formula; space group; case; expt.; method; remark; result
RbLi2VO4; I-42m; -; -; r²SCAN; without LO-TO splitting; ω_max(Γ) 830 cm^-1
SbN9; No. 148; -; -; HSE06+D3(BJ); -; volume per atom 14.5 Å³/atom
Ga4NP2As; No. 38; -; -; HSE; doubtful: it includes the strain energy of another functional's geometry; formation energy per atom -0.29 eV per atom
TaCo2B2; No. 139; -; -; SevenNet-l3i5 (machine-learned potential); -; lowest zone-centre optic mode frequency (negative when imaginary) 147.7 cm^-1
Mg2LaNbO6; No. 146; -; -; GGA-PBEsol; -; "lowest zone-centre optic mode frequency (negative when imaginary) 112.7 cm^-1; mean electronic dielectric constant ε_∞ 4.568; direction-averaged n(0) 2.137; optical birefringence (extraordinary minus ordinary) -0.090"
Ta2MnFeRu4; I4/mmm; -; -; r²SCAN; -; "lattice constant a 6.091 Å; lattice parameter c 6.303 Å; mass per unit volume 12.46 g/cm^3; mean nearest-neighbour (NN) spacing 2.668 Å"
ordered Ga0.5Al0.5As; No. 11; -; -; GGA-PBEsol; -; "isotropic aggregate V_S 2.921 km/s; Debye temperature Θ_D from the average sound velocity 338.3 K"
KRbAuBr3F; No. 6; -; -; SevenNet-l3i5 (machine-learned potential); -; volume per atom 32.6 Å³/atom
BAl2N3; No. 9; under biaxial strain of +2% in the (100) plane, other dimensions fixed; -; rev-vdW-DF2; -; calculated direct band gap 3.268 eV
Zn6PbS6Se; R3m; -; -; HSE; -; calculated bandgap energy 0.67 eV
zincblende aluminum arsenide; No. 216; (111)-plane biaxial strain: -2%; unstrained AlAs (zinc blende, F-43m): highest zone-centre phonon = 363 cm⁻¹ (Raman); r2SCAN+D4; without LO-TO splitting; ω_max(Γ) 376 cm^-1
RbCsGaF5; No. 47; -; -; LDA; -; formation energy per atom -2.98 eV per atom
Co3Ge; No. 221; -; -; LDA; "doubtful; without LO-TO splitting"; ω_max(Γ) 302 cm^-1
zinc aluminum selenide (ZnAl2Se4); No. 121; -; ZnAl2Se4 (I-4): band gap = 3.52 eV (at 13 K, by optical spectroscopy, on a single crystal); r2SCAN+rVV10; -; calculated bandgap energy 2.70 eV
LiLa2TaO6; P21/c; -; -; MACE-MPA-0 (machine-learned potential); -; volume per atom 13.3 Å³/atom
K3InI4; No. 139; under uniaxial strain of +1% in the [100] direction; -; LDA; -; "energy relative to the unstrained structure 0.514 meV per atom; uniaxial normal stress (compression negative) 0.409 GPa"
Nb3Ni; No. 223; -; -; PET-OMat-S (machine-learned potential); without LO-TO splitting; ω_max(Γ) 294 cm^-1
Nb3Al5As; No. 5; -; -; r2SCAN+SOC; -; volume per atom 16.4 Å³/atom
Zr3Co2In3; No. 189; -; -; GGA-PBEsol; -; volume per atom 18.3 Å³/atom
LiScIrAs; No. 216; -; -; MACE-MPA-0 (machine-learned potential); -; lowest zone-centre optic mode frequency (negative when imaginary) 116.2 cm^-1
LaAgZn2Al; No. 44; -; -; LDA; -; DOS within ~0.2 eV of E_F 0.683 states/eV per atom
BeHg2MgTe4; I-4; -; -; r²SCAN; -; average electron effective mass 0.12 m_0
Hg2Zn3Se4Te; No. 160; (0001)-plane biaxial strain: -0.5%; -; Hartree-Fock; -; calculated direct band gap 6.224 eV
MgY2Rh; P4/mmm; -; -; HISS; -; calculated bandgap energy 0.00 eV